Calculated properties

compound & space group & case & theory & remark & result & experiment \\
\hline
hcp Re & P63/mmc & - & PET-OMAD-S (machine-learned potential) & - & bulk modulus 331 GPa & bulk modulus 358.7 GPa (hcp, ultrasonic) \\
rutile-type RuO2 & - & - & PBEsol & - & D_calc 7.160 g/cm³; nearest-neighbor distance averaged over all atoms 1.934 Å; cell length a 4.466 Å; length of lattice vector c 3.094 Å; average Ru-site bond length (6 nearest neighbors) 1.960 Å & density 6.97 g/cm³ (rutile), a = 4.51, c = 3.11 Å (tetragonal) \\
Mg3NF3 & Pm-3m & ε_biax = +2.4% in the (111) plane & LDA & - & average volume per atom 11 Å³/atom & unstrained Mg3NF3 (Pm-3m): volume 10.71 Å³/atom (diffraction) \\
LiScS2 & R-3m & - & optB88-vdW & - & average volume per atom 18 Å³/atom & - \\
PdAuSn & I4/mmm & - & PET-OMAD-S (machine-learned potential) & - & bulk modulus 119 GPa & - \\
KI & Fm-3m & - & PBEsol & - & isotropic aggregate VP 2.520 km s⁻¹; transverse acoustic velocity vT in polycrystalline form 1.380 km s⁻¹; Debye characteristic temperature from elastic data 130.6 K & longitudinal speed of sound 2.536 km/s (rock salt, single crystal, 295 K, Hill average of single-crystal constants, ultrasonic pulse), transverse speed of sound 1.375 km/s (rock salt, single crystal, 300 K, Hill average of single-crystal constants, ultrasonic pulse), Debye temperature 132 K (rocksalt, calorimetric, low-temperature limit) \\
AgAl & Pmmn & - & EAM (force field) & doubtful: it relaxed to a cell whose proportions differ from the given one's by over 8% & average volume per atom 17 Å³/atom & AgAl (R-3m): volume 17.18 Å³/atom (diffraction) \\
sinoite (Si2N2O) & - & - & PBE+D3(BJ) & - & effective mass of electrons 0.58 mₑ & - \\
In2GaN3 & P-3m1 & - & PET-OMAD-S (machine-learned potential) & - & Hill-averaged shear modulus GH 91.21 GPa; Hill Young's modulus EH 234.3 GPa; elastic stiffness constant C11 308.0 GPa; elastic stiffness constant C12 144.7 GPa; elastic stiffness constant C13 89.35 GPa; elastic stiffness constant C33 369.7 GPa & - \\
cubic diamond (C) & - & - & PBE & - & average volume per atom 6 Å³/atom & volume 5.67 Å³/atom (303 K, diffraction) \\
TiCu & P4/mmm & on the lattice of TiAl & PBEsol & doubtful & maximum spin magnetic moment on a single atom 0.227 μB & - \\
CuAl5 & P2/m & - & EAM (force field) & - & bulk modulus 93 GPa & - \\
antiperovskite Ti3InC & Pm-3m & - & r2SCAN & - & enthalpy of formation -0.7 eV atom⁻¹ & - \\
Ti3Al & P63/mmc & - & HSE03 & - & calculated bandgap 0.0 eV & band gap 0 eV (metallic, no gap) \\
In3AlSb4 & P-4m2 & - & PET-OMAD-S (machine-learned potential) & without LO-TO splitting & highest optical phonon frequency at Γ 304 cm⁻¹ & - \\
In3N2P & P3m1 & - & PBEsol & - & D_calc 6.062 g/cm³; nearest-neighbor distance averaged over all atoms 2.219 Å; cell length a 3.701 Å; length of lattice vector c 9.319 Å; average first-shell bond length around the In site 2.211 Å & - \\
SrAlSiH & P3m1 & - & rev-vdW-DF2 & - & hole effective mass (harmonic mean over directions) 0.906 mₑ & - \\
TaNbRu2 & P4/mmm & - & PET-OMAD-S (machine-learned potential) & without LO-TO splitting & highest optical phonon frequency at Γ 215 cm⁻¹ & - \\
IrCuAl2 & P4/mmm & with the lattice vectors of NiCuAl2 & WC & - & mean density of states in a window of roughly ±0.2 eV centred on EF 0.245 states/eV per atom; average electron speed at the Fermi level 7.613 10⁵ m/s & - \\
GaAl2BN4 & I-42m & ε_biax = -0.8% in the (100) plane & PET-MAD-S 1.6+D3(BJ) (machine-learned potential) & - & average volume per atom 9 Å³/atom & - \\
cubic GaP & - & - & PBEsol & - & average volume per atom 20 Å³/atom & volume 20.24 Å³/atom (diffraction) \\
Mn2B & I4/mcm & - & revPBE & - & mean density of states in a window of roughly ±0.2 eV centred on EF 0.797 states/eV per atom & - \\
NbVN2 & P-6m2 & - & r2SCAN & - & average volume per atom 10 Å³/atom & - \\
cubic TaC & - & under an applied pressure of 2 GPa & revTPSS & - & mean density of states in a window of roughly ±0.2 eV centred on EF 0.305 states/eV per atom; average electron speed at the Fermi level 9.900 10⁵ m/s & - \\